DFT results

Q: What does DFT-r2SCAN give for WMoS2Te2 in P-6m2 (remark: doubtful: it includes the strain energy of another functional's geometry)?
A: The ΔE$_f$ is -0.5 eV atom⁻¹.

In the lab, Mg0.25Zn0.75O (alloy, wurtzite, P63mc) shows a band gap of 3.8 eV (film, 300 K, optical absorption).
Q: What does PBE0@PBE give for MgZn$_3$O$_4$ in Cm (+3% biaxial strain in the (001) plane)?
A: The calculated direct band gap is 3.508 eV.

Task: estimate the DFT-PBE result for Zr6Co7Sn16 in Fm-3m.
Answer: lattice parameter a 13.18 Å

Experimentally, FeCl3 (R-3) has a formation enthalpy of -399.49 kJ/mol (298.15 K).
Q: What does rev-vdW-DF2 give for ferric chloride in P6$_3$/mcm?
A: The ΔE$_f$ is -0.8 eV atom⁻¹.

Q: What does DFT-PBE give for Zn$_5$S$_3$Te$_2$ in I-4m2?
A: The effective mass of electrons is 0.12 m0.

Task: estimate the r2SCAN+rVV10 result for KCdCl3 in Pm-3m.
Answer: ν$_H$ 0.323, longitudinal sound speed in the polycrystalline material 4.361 km s⁻¹, v$_t$ (polycrystal) 2.231 km s⁻¹ and θ$_D$ from elastic constants 246.5 K

Q: What does MS2 give for Ga$_3$Al$_2$As$_3$Sb$_2$ in I-4m2 (at 6 GPa)?
A: The calculated E$_g$ is 0.8 eV.

Task: estimate the GW (G0W0 from PBE) result for zinc chloride in P4$_2$/nmc.
Answer: calculated direct band gap 6.119 eV

Task: estimate the DFT-PBEsol result for MgCd$_4$O$_5$ in Cm (at 5 GPa).
Answer: maximum distance from Mg to its first-shell neighbors 1.972 Å and ΔV/V$_0$ -4.183 %

Task: estimate the revPBE+D3(BJ)-ATM result for rock-salt LaSb in Fm-3m (+1% biaxial strain in the (001) plane) (remark: without LO-TO splitting).
Answer: highest-frequency Γ mode without LO–TO splitting 132 1/cm

Task: estimate the DFT-PBEsol result for Pb$_4$BeS$_4$Se in Cm.
Answer: directionally averaged hole effective mass (harmonic mean) 0.550 m0

Task: estimate the DFT-PBE result for Ti2N2O in Cmc21 (remark: doubtful).
Answer: directionally averaged hole effective mass (harmonic mean) 1.814 m0

Task: estimate the PBE+D3(BJ) result for NbWS$_4$ in Cm (+1.2% biaxial strain in the (100) plane).
Answer: maximum distance from S to its first-shell neighbors 2.477 Å and strain perpendicular to the (100) plane -0.353 %

Task: estimate the SevenNet-l3i5 (machine-learned potential) result for SnGePbSiO$_8$ in Imm2.
Answer: ΔE$_f$ -1.5 eV atom⁻¹

Task: estimate the DFT-PBE result for Al$_2$GeSiO$_7$ in Cm.
Answer: effective mass of electrons 0.45 m0

Task: estimate the DFT-PBE result for Ge$_7$Si$_3$ in R3m.
Answer: calculated E$_g$ 0.4 eV

Q: What does GFN1-xTB (tight binding) give for In$_2$Ga$_3$N$_5$ in C2 (-3% uniaxial strain along [010])?
A: The E$_{strained}$ − E$_{unstrained}$ is 3.184 meV per atom and the σ$_{uniaxial}$ (tensile > 0) is -2.329 GPa.

Q: What does DFT-PBE give for NiAs-type NbS in P63/mmc?
A: The near-Fermi-level density of states (DOS, window half-width ≈ 0.2 eV) is 1.322 states/eV per atom and the average band velocity magnitude at E$_F$ is 2.860 10⁵ m/s.

Q: What does DFT-r2SCAN give for ZrTa5C6 in P-3m1?
A: The V/N is 11 Å³ per atom.

Q: What does DFT-PBE give for CaNiSb in I4$_1$md?
A: The V/N is 23 Å³ per atom.

Q: What does PBE0 give for GaAlAsBi in I2$_1$2$_1$2$_1$?
A: The calculated direct band gap is 1.160 eV.

Task: estimate the DFT-PBEsol result for WTeMoO$_9$ in P-3m1 (P-3m1 order with 100% unlike pairs).
Answer: V/N 14 Å³ per atom

Q: What does DFT-PBE give for TiVP$_2$ in Imm2 (+0.8% biaxial strain in the (010) plane)?
A: The lattice parameter a is 3.224 Å, the lattice constant b is 3.237 Å, the lattice parameter c is 11.19 Å, the crystallographic density D$_x$ is 4.570 g/cm^3, the mean nearest-neighbour distance is 2.437 Å and the minimum distance from P to its nearest neighbors is 2.396 Å.

Task: estimate the DFT-PBE result for an atomically thin sheet of zirconium ditelluride.
Answer: near-Fermi-level density of states (DOS, window half-width ≈ 0.2 eV) 0.299 states/eV per atom and average in-plane Young's modulus Y$_{2D}$ 40.07 N/m